formula & space group & theory & atomic volume [Å³ per atom] & experiment \\
\hline
Ti2Al3 & Fdd2, orthorhombic & r²SCAN & 16.0 & - \\
SrAcAlGeO6 & F-43m & HSE06 & 11.2 & - \\
SrRhP & P63/mmc & r²SCAN & 21.4 & - \\
Pd2MnSn & Fm-3m & r²SCAN & 16.3 & volume = 16.25 Å³/atom (diffraction) \\
BaPt2Zn2 & I4/mmm & PBEsol & 20.3 & - \\
Ca2O & R-3m, rhombohedral & r²SCAN & 21.4 & - \\
RbNi2CoO6 & P-31m, trigonal & r2SCAN+U & 13.5 & - \\
YAlSi2 & P-3m1 & PBEsol & 19.2 & - \\
Sc2(CN2)3 (scandium carbodiimide) & P6/mmm, hexagonal & r²SCAN & 15.0 & - \\
V3O6(PO4) & P-4, tetragonal & r2SCAN+rVV10 & 11.4 & - \\
V2O5 (vanadia) & C2, monoclinic & r²SCAN & 12.9 & V2O5 (Pmmn): volume = 12.65 Å³/atom (diffraction) \\
LiMo3Se3 & P63/m & r²SCAN & 22.3 & - \\
SrSnS3 & Pnma, orthorhombic & r2SCAN+rVV10 & 22.6 & - \\
ScPt2Sn & Fm-3m, cubic & PBEsol & 17.4 & volume = 17.28 Å³/atom (diffraction) \\
Na3ScF6 (sodium hexafluoroscandate) & P21/c, monoclinic & r²SCAN & 12.9 & volume = 13.20 Å³/atom (diffraction) \\
TbScTa2O8 & P2 & r²SCAN & 12.2 & - \\
TaBeAlSi & I-4m2, tetragonal & r²SCAN & 13.4 & - \\
Rb4WRe2O12 & P-3, trigonal & r²SCAN & 19.6 & - \\
MgBeC & P63/mmc, hexagonal & r²SCAN & 9.5 & - \\
tetragonal barium carbodiimide & - & r2SCAN+rVV10 & 16.1 & - \\
Hf2S (dihafnium sulfide) & P63/mmc, hexagonal & r²SCAN & 19.4 & - \\
LiZn2O(BO3) & Pc & r²SCAN & 10.3 & - \\
Li3Pt2Bi2 & P-4m2 & r²SCAN & 18.8 & - \\
ScNbAs2 & P63/mmc & r²SCAN & 19.3 & - \\